GLLB-SC predicts that B2NP [P-6m2] (at 1 GPa) has a theoretical min. direct gap of 0.635 eV.
DFT-HSE06 predicts that CdB2HfO6 [R-3] (at 6 GPa) has a theoretical min. direct gap of 6.724 eV.
HSE06@PBE gives θ-Al2O3 [C2/m] ([001] axis strained uniaxially by -2%) a theoretical min. direct gap of 6.795 eV. When unstrained Al2O3 (R-3c) is measured, the band gap is 8.8 eV.
DFT-PBE gives MgZn2S2Se [P3m1] (at 4 GPa) a theoretical min. direct gap of 1.924 eV.